Calculated properties

compound & space group & system & method & remark & result & experiment \\
\hline
zinc-blende AlN & - & neutral Al vacancy defect, 54-atom cell & PBE & - & net spin magnetisation per cell 3 Bohr magnetons; largest local magnetic moment (spin contribution) 0.438 Bohr magnetons & - \\
MgSnO$_2$ & Pm & neutral Mg vacancy defect (site 2 of 3), 24-atom cell, from the pure elements & PBEsol+D3(BJ) & doubtful: it includes the strain energy of another functional's geometry & formation energy 5.00 eV & - \\
MgLiP(10-10) surface & P-62m & 5.7 Å film & RPBE & - & EA 3.39 eV & - \\
HfSi$_2$ & Fddd & - & PET-OMat-S (machine-learned potential) & - & cell volume per atom 16.3 Å3/atom & HfSi2 (Cmcm): volume = 16.23 Å³/atom (diffraction) \\
InAlN$_2$(110) surface & I-42d & 8.3 Å film & PBE0@PBE & - & ionization energy 6.46 eV & - \\
Pt$_2$GeCO$_2$ & Pc & - & PBEsol & - & computed largest eigenvalue gap in the neighborhood of the Fermi level 0.726 eV; computed occupied-unoccupied gap 0.726 eV & - \\
GeSi$_9$ & Cm & - & PBE & - & cell length a 12.88 Å; cell length b 3.885 Å; length of lattice vector c 9.512 Å & - \\
WS2 & P63/mmc & - & LAK & - & computed minimum direct energy gap 2.049 eV & smallest direct gap = 2.0 eV (300 K, A exciton transition energy, exciton binding not added) \\
InSc2BN4 & Cm & (010) surface, 6.9 Å film & PBE & doubtful: the cells may differ in a second way, such as a distortion that only some of them made, so their differences needn't come from the stated change & ionization energy 3.98 eV & - \\
LuScAlN3 & Imm2 & - & PBE & - & computed E$_{gap}$ 0.41 eV & - \\
PbCdSSe & R3m & (11-20) surface, 8.2 Å film & vdW-DF-cx & doubtful: it includes the strain energy of another functional's geometry & surface energy per unit area 0.61 J/m² & - \\
wurtzite MgO(10-10) surface & P6$_3$mc & 5.7 Å film & PBEsol & - & average nearest-neighbor distance 1.898 Å; extent of the slab's atomic coordinates along the surface normal 3.679 Å; minimum nearest-neighbour distance 1.886 Å & - \\
1T-TaS2 & P-3m1 & sheet, 5 layers & PBE & - & density of states within about 0.2 eV of the Fermi energy 0.476 states/eV per atom & - \\
Ru$_2$Pt$_2$NiAl$_5$ & P4mm & neutral Pt vacancy defect (next to 8 Al, 5 Pt and 1 Ru), 40-atom cell, from the pure elements & r2SCAN & doubtful: it includes the strain energy of another functional's geometry & formation energy 1.93 eV & - \\
AgAl(001) surface & I4$_1$/amd & 12.5 Å film & RPBE & doubtful & density of states within about 0.2 eV of the Fermi energy 0.449 states/eV per atom & - \\
Bi$_3$SbTe$_6$ & Cm & 2D sheet, 1 layer & PBEsol+D3(BJ) & - & ionization energy 5.17 eV & - \\
In$_6$P$_2$As$_3$Sb & Cm & - & r2SCAN & doubtful: the gap is so narrow that the bands may be inverted & hole effective mass (harmonic mean over directions) 0.063 m_e & - \\
ScTaO$_4$ & I-4m2 & - & PBEsol & - & elastic stiffness constant C$_{44}$ 32.78 GPa & - \\
Y10Ge3Si3 & P-62m & neutral Y interstitial, 32-atom cell, from the pure elements & PBE & - & formation energy 3.21 eV & - \\
W$_4$S$_5$Se$_3$ & P3m1 & vanadium incorporated on the W sublattice (site 4 of 4), 1 in 12 & PBE+D3(BJ) & - & substitution energy E$_{sub}$ -0.17 eV & - \\
TaNbAsP(010) surface & Imm2 & 6.9 Å film & PBE & - & average nearest-neighbor distance 2.519 Å; extent of the slab's atomic coordinates along the surface normal 5.634 Å; minimum nearest-neighbour distance 2.486 Å & - \\
Ag$_2$In$_3$ & P-3m1 & - & PW91 & - & density of states within about 0.2 eV of the Fermi energy 0.397 states/eV per atom & - \\
RuCuAl4 & P4/mmm & neutral Al interstitial, 24-atom cell & r2SCAN & - & density of states within about 0.4 eV of the Fermi energy 0.357 states/eV per atom & - \\
Na$_5$MgAg$_2$O$_4$ & P1 & middle pair & PBE & doubtful: it includes the strain energy of another functional's geometry & E$_{int}$ of the pair (< 0 for attraction) -0.263 eV & - \\
Sc2SnGeSb2Te8 & C222 & - & PET-OMat-S (machine-learned potential) & - & formation energy per atom -0.43 eV atom⁻¹ & - \\
Li4SrSe2I2 & P4/mmm & neutral I vacancy (4-fold site), 36-atom cell & mBJ & - & net spin magnetisation per cell 1 Bohr magnetons; largest local magnetic moment (spin contribution) 0.023 Bohr magnetons & - \\
InGa$_3$Al$_2$Sb$_6$ & P3m1 & neutral Ga vacancy defect (site 2 of 3), 36-atom cell & PBE & doubtful: the moment doesn't fit the electron count, so bands are partly filled on this k-mesh & net spin magnetisation per cell 0.628 Bohr magnetons; largest local magnetic moment (spin contribution) 0.201 Bohr magnetons & - \\
EuPd$_2$Si$_2$ & I4/mmm & - & PBE & doubtful & density of states within about 0.2 eV of the Fermi energy 1.109 states/eV per atom; near-E$_F$ spin polarization 45.81 % & - \\
CsSb$_2$S$_4$ & P-1 & neutral S vacancy defect (site 4 of 4), 28-atom cell, from the pure elements & PBE & - & formation energy 1.21 eV & - \\
LuTaO4 & P2/c & - & PBE & - & D$_{calc}$ 9.138 g/cm³; average nearest-neighbor distance 1.982 Å; cell length a 5.034 Å; cell length b 5.772 Å; length of lattice vector c 5.262 Å; ∠(a, c) of the conventional cell 93.50 deg & a = 5.237, b = 5.424, c = 5.058 Å (M'-type fergusonite, P2/a, ceramic, P2/a setting, powder XRD, on the paper's own axes); LuTaO4 (phase not stated): density = 9.75 g/cm³ \\
matlockite (PbFCl) & - & - & PBEsol & - & cell volume per atom 19.8 Å3/atom & volume = 20.31 Å³/atom (diffraction) \\
TiNb$_2$TaSi$_4$ & Pmm2 & neutral Ti antisite on the Nb site (next to 6 Si and 4 Ti), 32-atom cell, from the pure elements & MACE-MPA-0 (machine-learned potential) & doubtful: it relaxed to a cell whose proportions differ from the given one's by over 8% & formation energy -0.28 eV & - \\